Computed values

Calculations on wurtzite InSb (P63mc) (+1% biaxial strain in the (11-20) plane, other dimensions held) with MACE-MPA-0 (machine-learned potential) (remark: without LO-TO splitting) yield a highest zone-center phonon frequency of 168 cm-1. Experiment gives unstrained InSb (F-43m) a highest zone-centre phonon of 184.8 cm⁻¹.
With SevenNet-l3i5 (machine-learned potential), we obtain for ordered Cd₀.₅Hg₀.₅S₀.₇₅Se₀.₂₅ (Cm) (remark: without LO-TO splitting) a highest zone-center phonon frequency of 262 cm-1.
With DFT-PBE, we obtain for a 2D form of Se₂Ta (uniaxial ΔL/L0 = -1% along the in-plane direction orthogonal to a shortest lattice vector) (remark: without LO-TO splitting) a highest zone-center phonon frequency of 256 cm-1.
With DFT-PBE, we obtain for CsAsF6 (R-3) (on the lattice of CsSbF6) (remark: doubtful; without LO-TO splitting) a highest zone-center phonon frequency of 633 cm-1.
With DFT-PBE, we obtain for NaCl-type LaS (-1% biaxial strain parallel to (001)) (remark: without LO-TO splitting) a highest zone-center phonon frequency of 266 cm-1.
Calculations on Al₂InN₄Y (P3m1) with DFT-PBE (remark: without LO-TO splitting) yield a highest zone-center phonon frequency of 779 cm-1.
With SevenNet-l3i5 (machine-learned potential), we obtain for Hf₂KLaO₆ (Amm2) (remark: without LO-TO splitting) a highest zone-center phonon frequency of 741 cm-1.
Calculations on Cl₃Y (P6₃/m) with DFT-PBEsol (remark: without LO-TO splitting) yield a highest zone-center phonon frequency of 268 cm-1.
Calculations on Al₂AuGaSb₄ (Cm) with PET-MAD-S 1.6 (machine-learned potential) (remark: without LO-TO splitting) yield a highest zone-center phonon frequency of 299 cm-1.
With PET-OMAD-S (machine-learned potential), we obtain for HfO₄W (Pc) (remark: without LO-TO splitting) a highest zone-center phonon frequency of 698 cm-1.
Calculations on a 2D form of PtS₂ (lattice parameters set to PtSe₂ values) with DFT-PBE (remark: without LO-TO splitting) yield a highest zone-center phonon frequency of 309 cm-1.
Calculations on CuPt-ordered In2PAs (R3m) with DFT-PBEsol (remark: without LO-TO splitting) yield a highest zone-center phonon frequency of 301 cm-1.
With DFT (LDA), we obtain for InNSn₂ (P6₃/mmc) (remark: without LO-TO splitting) a highest zone-center phonon frequency of 201 cm-1.
With MACE-MPA-0 (machine-learned potential), we obtain for Ir₅Y (P6/mmm) (remark: without LO-TO splitting) a highest zone-center phonon frequency of 192 cm-1.
With PET-MAD-S 1.6 (machine-learned potential), we obtain for anti-CdI2-type CTa₂ (+1.2% biaxial strain parallel to (0001)) (remark: without LO-TO splitting) a highest zone-center phonon frequency of 615 cm-1.
With DFT-PBE, we obtain for a 2D form of Ge (remark: without LO-TO splitting) a highest zone-center phonon frequency of 317 cm-1.